First-principles data

crystal & space group & system & theory & average volume per atom [A^3/atom] & experiment \\
\hline
BiAlO3 & R3m & - & SevenNet-0 (machine-learned potential) & 11.5 & - \\
rhombohedral KNbO3 & R3m & +0.8% biaxial strain in the (0001) plane & PBE & 13.6 & unstrained KNbO3 (P4mm): volume 12.98 Å³/atom (diffraction) \\